Simulation summary

orthorhombic Au2CaSrAs2 (space group Imm2, no. 44); optPBE-vdW; Hill shear modulus: 27.50 GPa; VRH-averaged elastic modulus E: 71.29 GPa; ω_max(Γ) of the simulation cell: 194.1 cm^-1; VRH Poisson's ratio: 0.296; polycrystalline longitudinal sound velocity: 3.529 km s⁻¹; transverse sound velocity vt of the polycrystalline aggregate: 1.899 km s⁻¹
RbCsZn2P2 (space group P-3m1); DFT-PBEsol; ΔEf: -0.42 eV/atom
tetragonal InLaMgSr (space group P4mm, no. 99); SCAN+rVV10; mean density of states in a window of roughly ±0.2 eV centred on EF: 0.745 states/eV per atom; ⟨vF⟩: 3.179 10⁵ m/s
rhombohedral FeLiF6 (space group R-3, no. 148), +3.6% [0001]/[11-20] shear strain; PET-OMat-S (machine-learned potential); E_strained − E_unstrained: 0.894 meV per atom; shearing stress: 0.683 GPa
KGaSnS4 (space group I-4); hybrid DFT (HSE06); calculated VBM–CBM gap: 3.54 eV [measured: KGaSnS4 (cubic, Pa-3): band gap 2.1 eV]
cubic PdIrBa2O6 (space group Fm-3m, no. 225); hybrid DFT (HSE06) (remark: not the ground state); highest spin magnetic moment among all atomic sites: 1.497 Bohr magnetons
YbCu2Si2 (space group I4/mmm); DFT (r2SCAN); mean atomic volume: 15.5 Å³/atom
orthorhombic ZnPb2S3 (space group Cmcm, no. 63); TPSSh; calculated Eg^dir: 1.796 eV
monoclinic Cu2AgFrTe2 (space group C2/m, no. 12); DFT-PBEsol (remark: doubtful); low-frequency dielectric constant: 8.1
monoclinic SiO2 (silica) (space group C2, no. 5), -1.5% uniaxial deformation along [100]; hybrid DFT (HSE06); calculated Eg^dir: 7.558 eV [measured: unstrained SiO2 (P42/mnm): optical gap 8.75 eV (single crystal, 290 K, optical absorption threshold)]
tetragonal AgCuCaSi2 (space group I-4m2, no. 119); hybrid DFT (HSE06); mean density of states in a window of roughly ±0.2 eV centred on EF: 0.241 states/eV per atom
Cu2ZrP2 (space group P-3m1), +4.5% uniaxial strain along [0001], other dimensions held; DFT (r2SCAN); mean distance to the closest neighbouring atom: 2.397 Å; min. P–1NN distance: 2.315 Å; d_max from P to its first coordination shell: 2.723 Å
orthorhombic Rh2Ni (space group Immm, no. 71), at the lattice parameters of IrRh2; MS2; net magnetization: 0.51 μB/atom
wurtzite zinc oxide, -0.8% equibiaxial strain in (10-10); DFT (r2SCAN); E_strained − E_unstrained: 0.711 meV per atom; average in-plane stress (σxx + σyy)/2 (tensile > 0): -1.482 GPa
tetragonal Ga4InAgS4Se4 (space group P-42m, no. 111), +2.25% [110]/[001] shear strain; r2SCAN+D4; E_strained − E_unstrained: 0.698 meV per atom; shearing stress: 0.420 GPa
K2TlTaSe4 (space group I-42m); r2SCAN+D3(BJ)-ATM (remark: without LO-TO splitting); highest Γ-point phonon frequency: 273 cm^-1
Fe3CoB2 (space group Fmm2); SevenNet-l3i5 (machine-learned potential); ΔEf: -0.35 eV/atom
Cu2MgSiSeSTe2 (space group Cm); DFT-PBEsol (remark: doubtful); ⟨ε∞⟩: 9.628; orientationally averaged refractive index in the long-wavelength limit: 3.103
tetragonal GaLa4Mg (space group P4/mmm, no. 123); hybrid DFT (HSE06) (remark: doubtful: it includes the strain energy of another functional's geometry); ΔEf: -0.24 eV/atom
Mg3O2Se (space group Immm); DFT-PBEsol; ΔEf: -1.97 eV/atom
orthorhombic In2NP (space group Pmn2_1, no. 31); r2SCAN-L; calculated VBM–CBM gap: 0.00 eV
LuAu2GaS4 (space group I-4); PBEsol+D3(BJ); mean atomic volume: 22.1 Å³/atom
tetragonal Mo5Nb2Ti (space group I4/mmm, no. 139); LDA (VWN); mean density of states in a window of roughly ±0.2 eV centred on EF: 0.760 states/eV per atom
cubic Al3BN4 (space group P-43m, no. 215), pressurized to 3 GPa; r2SCAN+D4 (remark: without LO-TO splitting); highest Γ-point phonon frequency: 801 cm^-1